First-principles data

compound, symmetry, case, method, remark, result, experiment
NiSnSb2, R3m, -, PBE, -, atomic volume 29.6 Å^3/atom, -
In5As4Sb(11-20) surface, No. 160, slab thickness = 8.7 Å, PBEsol, -, surface energy 0.48 J/m^2, -
Rb2KAsCl6, No. 225, -, SevenNet-l3i5+D3(BJ) (machine-learned potential), -, atomic volume 31.6 Å^3/atom, -
Li2Ca, No. 227, -, r2SCAN+D3(BJ), -, density of states within about 0.4 eV of the Fermi energy 0.690 states/eV per atom, -
IrSnO4(100) surface, No. 65, slab thickness = 13.3 Å, PBE, -, E_vac − EF 6.42 eV, -
PbCdTe2, No. 166, "point defect Cd(Te)^{×}, 28-atom supercell, referenced to the pure elements", LDA, -, formation enthalpy 1.58 eV, -
SbP (antimony monophosphide), No. 39, "free-standing 2D crystal, 1 monolayer", PBE+D3(BJ), doubtful, ionization energy 4.14 eV, -
Mg2CdZnTeSO2, No. 6, -, SevenNet-0 (machine-learned potential), doubtful: the cell and its end members may not have kept one structure, Mg2CdZnS2O2–Mg2CdZnTe2O2 mixing energy (Pm endmembers as reference) 48.33 meV/atom, -
Pb3Sn2S5, C2/m, "(010) surface, 5.8 Å film", PBEsol, -, surface energy 0.13 J/m^2, -
CsRbH4P2O8, No. 6, -, PBE, -, atomic volume 14.9 Å^3/atom, -
AlGaTeSe, No. 6, -, PET-OMat-S+D3(BJ) (machine-learned potential), -, atomic volume 27.2 Å^3/atom, -
SrCa2MgPb2, No. 31, "point defect Ga(Pb) (7-fold site), x_Ga = 25%", HSEsol, doubtful, total spin magnetic moment of the cell 0.167 Bohr magnetons; largest local magnetic moment (spin contribution) 0.091 Bohr magnetons, -
orthorhombic stannous selenide, No. 62, "free-standing 2D crystal, 1 monolayer", PBE, -, ionization energy 4.33 eV, "SnSe (orthorhombic (GeS-type, Pnma)): ionisation energy = 4.92 eV ((100) face, XPS secondary cut-off)"
Al4PAs2Sb, No. 8, -, MACE-MPA-0 (machine-learned potential), -, ΔEf -0.41 eV atom⁻¹, -
HgZn3Te4, No. 38, "point defect Sb(Te) (next to 2 Hg and 2 Zn), x_Sb = 12.5%", PBEsol, -, "lattice parameter a 4.319 Å; cell parameter along the b axis 8.770 Å; cell length c 12.39 Å; ⟨dNN⟩ (dopant site, 4-fold coordination) 2.633 Å; volume change per atom -0.659 %", -
Li2ReCl6, No. 148, "free-standing 2D crystal, 1 monolayer", PBE+D3(BJ), -, largest local magnetic moment (spin contribution) 2.206 Bohr magnetons, -
ScMn2S3, No. 71, -, PET-OMat-S (machine-learned potential), -, atomic volume 17.3 Å^3/atom, -
MgIn3(111) surface, No. 221, slab thickness = 5.4 Å, PET-OMat-S (machine-learned potential), -, surface energy 0.38 J/m^2, -
Ta2C, -, "(10-10) film, about 8 Å thick, with Ti for the outermost Ta", PBEsol, -, density of states within about 0.2 eV of the Fermi energy 0.778 states/eV per atom; degree of spin polarisation around EF 31.84 %, -
CoPd(10-10) surface, No. 166, slab thickness = 3.8 Å, PBEsol, -, magnetic moment 1.20 μB/atom, -
Ag (metallic silver), -, "(111)-oriented surface, slab thickness = 16.4 Å", PBEsol, -, surface energy 1.00 J/m^2, Ag (Fm-3m): mean surface energy = 1.12 J/m² (solid at melting point)
Co2NiSi6(110) surface, No. 71, slab thickness = 9.2 Å, PBE, doubtful: it includes the strain energy of another functional's geometry, surface energy 1.33 J/m^2, -
Na2MgMn3O8, No. 166, -, HSE03, -, largest local magnetic moment (spin contribution) 2.732 Bohr magnetons, -
1T-platinum(IV) selenide, No. 164, "free-standing 2D crystal, 4L", PBE, doubtful, density of states within about 0.2 eV of the Fermi energy 0.170 states/eV per atom, -
SrSi2 (strontium disilicide), -, "(001)-oriented slab, ~8 Å thick", PBEsol, -, lattice parameter a 9.167 Å; cell parameter along the b axis 9.167 Å; mean nearest-neighbour distance 2.629 Å; thickness between the outermost atoms 6.977 Å, -
SnGe3(11-20) surface, No. 156, H-capped slab of thickness 4.2 Å, r2SCAN, -, theoretical minimum direct energy gap 3.143 eV, -
SiGe7, No. 38, "point defect C(Ge) (site 4 of 5), sublattice concentration 1/28", PET-OMat-S (machine-learned potential), -, ΔE_sub 2.22 eV, -
Sb2Te3, R-3m, "sheet, 2 layers", PBE+D3(BJ), -, E_vac − E_CBM 4.26 eV, -
TaNbMo2As8, No. 8, -, r2SCAN, -, calculated density 8.392 g/cm^3; mean nearest-neighbour distance 2.578 Å; lattice parameter a 13.64 Å; cell parameter along the b axis 3.374 Å; cell length c 9.222 Å; lattice angle β of the conventional cell 96.64 deg, -
antiperovskite Ca3NBi, -, -, PET-OMAD-S+D3(BJ) (machine-learned potential), -, atomic volume 21.7 Å^3/atom, volume = 23.36 Å³/atom (diffraction)
Cd2Zn2S3Se, No. 156, "point defect V(Se)^{×}, 32 atoms/cell", HSE06@PBE, -, theoretical largest energy gap near the Fermi level 1.995 eV; theoretical occupied-unoccupied gap 1.995 eV, -
In2TeSe, -, sheet, r2SCAN, doubtful, E_vac − E_CBM 3.94 eV, -